- trigonal Mg2Sn4CN in P-3m1: PBEsol volume per atom 19 Å3/atom
- hexagonal LaCo in P6_3/mmc, -1% (0001) biaxial strain: MACE-MPA-0 (machine-learned potential) volume per atom 22 Å3/atom
- trigonal SnSeS in P-3m1: r2SCAN+D3(BJ) volume per atom 25 Å3/atom
- orthorhombic Y5ScGa2O2 in Amm2: PBEsol volume per atom 20 Å3/atom
- Fe in Fm-3m, +0.5% uniaxial strain along [111]: rMS-RPBEl (remark: doubtful) volume per atom 12 Å3/atom; vs lab value: unstrained Fe (Fm-3m): volume 11.58 Å³/atom (diffraction)
- cubic Cs2LiAlH6 in Fm-3m: PBEsol volume per atom 14 Å3/atom
- Gd2MoO6 in I-42m, at 4 GPa: PBEsol volume per atom 14 Å3/atom
- rhombohedral TiNb3S6Se2 in R-3m: PBEsol volume per atom 19 Å3/atom
- tetragonal NbW7 in P4/mmm, at a pressure of 4 GPa: r2SCAN+SOC volume per atom 16 Å3/atom
- monoclinic C14H8Se2 in P2_1/c: HSE06+D3(BJ) volume per atom 11 Å3/atom; vs lab value: volume 12.07 Å³/atom (298 K, diffraction)
- hexagonal SrAl2 in P6/mmm: PET-OMAD-S (machine-learned potential) (remark: doubtful: it relaxed to a cell whose proportions differ from the given one's by over 8%) volume per atom 27 Å3/atom
- triclinic ordered Al2Si0.5Ge0.5S5 in P1: r2SCAN volume per atom 24 Å3/atom
- monoclinic Sc2FeRu3C2P2 in Cm, -0.8% (100) biaxial strain: PET-MAD-S 1.6 (machine-learned potential) volume per atom 13 Å3/atom
- CaHfPb2O6 in F-43m: PBEsol volume per atom 14 Å3/atom
- rhombohedral Ge7Si4C3 in R3m, +0.8% (0001) biaxial strain: PBEsol volume per atom 17 Å3/atom
- orthorhombic ordered MgS0.25Se0.75 in Pmm2: HSE06 volume per atom 25 Å3/atom
- tetragonal NbWFe2Co8 in P-4m2, +2.25% (100) biaxial strain: PBEsol volume per atom 12 Å3/atom
- ZrMo2SnS8 in P2/m, at 4 GPa: rev-vdW-DF2 volume per atom 19 Å3/atom
- CuHg2AlSe4 in Cm: WC volume per atom 24 Å3/atom
- CaAgAuGeS4 in C2: r2SCAN volume per atom 23 Å3/atom
- orthorhombic ordered Cs2PbCl2I0.5Br1.5 in Amm2: PBEsol volume per atom 41 Å3/atom
- cubic Ti3PbO in Pm-3m: AM05 volume per atom 15 Å3/atom
- orthorhombic Mg2Si3 in Pnnm: LDA volume per atom 18 Å3/atom
- monoclinic CH3F in P2_1/c, at a pressure of 2 GPa: PET-OMat-S+D3(BJ) (machine-learned potential) (remark: doubtful: the cells may differ in a second way, such as a distortion that only some of them made, so their differences needn't come from the stated change) volume per atom 8 Å3/atom